Simulation summary

Calculations on the (101) La3Ti2N6 surface [I4/mmm] (11.6 Å thick) with DFT (r2SCAN) yield a density of states within about 0.2 eV of the Fermi level of 0.358 states/eV per atom.

Calculations on Nb incorporated on the Ta sublattice (Nb_Ta) in TaIr [I41/amd] (sublattice concentration 1/18) with DFT (r2SCAN) yield a lattice constant a of 3.899 Å, a lattice constant c of 8.378 Å, a mean distance from the doped site to its 12 nearest neighbours of 2.828 Å and a change in volume per atom of 0.009 %.

With PBEsol+D3(BJ), we obtain for Mg2InCuAl3Ge2 [Amm2] a longitudinal speed of sound in a polycrystal of 5.200 km/s, a transverse speed of sound in a polycrystal of 2.825 km/s and an elastic Debye temperature of 364.1 K.

With hybrid DFT (HSE06), we obtain for MgGa5 [R32] (remark: doubtful) a density of states within about 0.4 eV of the Fermi level of 0.304 states/eV per atom.

Calculations on Ti incorporated on the In sublattice (Ti_In) in InSbF6 [C2/m] (sublattice concentration 1/4) with DFT (r2SCAN) (remark: doubtful: the cells may differ in a second way, such as a distortion that only some of them made, so their differences needn't come from the stated change) yield a substitution energy of -3.55 eV.

Calculations on La incorporated on the Ba sublattice (La_Ba) in Ba2Pd3AuIn4 [C222] (sublattice concentration 1/6) with DFT (r2SCAN) (remark: doubtful: it includes the strain energy of another functional's geometry) yield a substitution energy of -0.19 eV.

With DFT (r2SCAN), we obtain for the (10-10) FrMnBr3 surface [P63/mmc] (6.6 Å thick) (remark: not the ground state) a net magnetic moment of 1.00 μB per atom.

Calculations on a neutral Sb-on-As antisite (site 3 of 3) in Al7As3Sb4 [R3m] (42-atom cell, from the pure elements) with hybrid DFT (HSE06) (remark: doubtful: it includes the strain energy of another functional's geometry) yield a formation energy of 0.55 eV.

Calculations on a (100) film of SrAu4ZnIn (about 7 Å thick, with Ag for the outermost Au) with hybrid DFT (HSE06) yield a density of states within about 0.2 eV of the Fermi level of 0.295 states/eV per atom.

With hybrid DFT (HSE06), we obtain for a neutral Mn monovacancy (V_Mn) (site 1 of 2) in Rb2Mn3S4 [C2/m] (supercell of 36 atoms) (remark: not the ground state) a calculated widest gap near the Fermi level of 1.830 eV, a net spin moment of the cell of 53 μB and a largest spin moment on one atom of 4.443 μB.

Calculations on a neutral Sr monovacancy (V_Sr) in SrBi2ZrO6 [R3] (40-atom supercell, elemental reference states) with DFT (PBEsol) yield a formation energy of 6.26 eV.

Calculations on LaNiCuGa [R3m] with DFT (PBEsol) (remark: without LO-TO splitting) yield a highest zone-center phonon frequency of 237 cm⁻¹.

With DFT (PBEsol), we obtain for Pd3Ni2 [C2/c] a net magnetic moment of 0.51 μB per atom.

Calculations on Te substituting for In in InBi [P4/nmm] (1 in 16) with DFT (PBEsol) (remark: doubtful: it relaxed to a cell whose proportions differ from the given one's by over 8%) yield a substitution energy of 0.67 eV.

With DFT (PBEsol), we obtain for Ni4CuSe8 [F-43m] a volume of 18.5 Å³ per atom.

With DFT (r2SCAN), we obtain for a neutral P vacancy (site 3 of 4) in Ga5AlP6 [Pmm2] (24-atom cell) (remark: doubtful: the moment doesn't fit the electron count, so bands are partly filled on this k-mesh) a calculated widest gap near the Fermi level of 0.504 eV and a calculated gap between filled and empty levels of 0.000 eV.

Calculations on a neutral interstitial C atom (C_i) in Sc3HfAl8 [P3m1] (36-atom supercell, elemental reference states) with r2SCAN+SOC yield a formation energy of 1.49 eV.

With DFT (r2SCAN), we obtain for Ge incorporated on the Ga sublattice (Ge_Ga) (site 2 of 2) in Ga2Al3BN6 [R3] (sublattice concentration 1/8) a substitution energy of 3.38 eV.

Calculations on CeRh2Ge2 [I4/mmm] with hybrid DFT (HSE06) (remark: doubtful: it includes the strain energy of another functional's geometry) yield a formation energy of -1.23 eV per atom.

Calculations on Si incorporated on the Ga sublattice (Si_Ga) (site 5 of 7) in Ga7As3Sb4 [Cm] (sublattice concentration 1/21) with DFT (r2SCAN) yield a calculated gap between filled and empty levels of 0.000 eV.

With r2SCAN+D3(BJ)-ATM+SOC, we obtain for a 2D slab of ordered InSe0.5S0.5 [Pmn21] (2L) a calculated smallest direct gap of 1.668 eV.

Calculations on As incorporated on the Sb sublattice (As_Sb) (site 2 of 3) in Ba2Rh3PdSb4 [C222] (sublattice concentration 1/12) with DFT (PBEsol) yield a substitution energy of 0.04 eV.

Calculations on the (111) surface of Fr2TaCl6 [Fm-3m] (18.0 Å film) with HSEsol (remark: doubtful: the cells may be in different spin or electronic states, so their differences needn't come from the stated change) yield a density of states within about 0.2 eV of the Fermi level of 0.865 states/eV per atom.

Calculations on the (11-20) surface of MoZnInF6 [P312] (8.2 Å film) with DFT (LDA) yield a net magnetic moment of 0.33 μB per atom.

Calculations on AsP [C2/m] with rVV10 yield a lattice constant a of 8.074 Å, a lattice constant b of 3.623 Å, a lattice constant c of 6.265 Å, a density of 3.967 g/cm³, a mean distance to the nearest neighbour of 2.359 Å and a β of the conventional cell of 104.7 °.

With DFT (r2SCAN), we obtain for TaNbC [Pmc21] a density of 11.37 g/cm³, a mean distance to the nearest neighbour of 2.176 Å, a lattice constant a of 3.082 Å, a lattice constant b of 4.954 Å, a lattice constant c of 10.94 Å and a mean distance from Nb to its 3 nearest neighbours of 2.197 Å.

With PET-MAD-S 1.6 (machine-learned potential), we obtain for RaBe2P2 [I4/mmm] (remark: without LO-TO splitting) a highest zone-center phonon frequency of 540 cm⁻¹.

Calculations on BaSn3 [P63/mmc] with DFT (PBEsol) yield a calculated band gap of 0.00 eV. Measurements on BaSn3 (P63/mmc) find a band gap of 0 eV (metallic, no gap).

Calculations on a neutral Cu monovacancy (V_Cu) (next to 10 Au and 2 Cu) in Au13Cu3 [Amm2] (supercell of 32 atoms) with DFT (r2SCAN) yield a mean outward shift of the defect site's first shell of neighbours of -0.011 Å and a largest shift of a host atom of 0.031 Å.

With DFT (r2SCAN), we obtain for CuAg3Al4O8 [R-3m] a volume of 10.7 Å³ per atom.

With hybrid DFT (HSE06), we obtain for a neutral Ni monovacancy (V_Ni) in Ti3Mo2Ni [P4/mmm] (supercell of 24 atoms) a density of states within about 0.4 eV of the Fermi level of 0.940 states/eV per atom.

Calculations on ordered LaCr2Si1.5Ge0.5C [I4mm] with DFT (PBEsol) yield a volume of 14.3 Å³ per atom.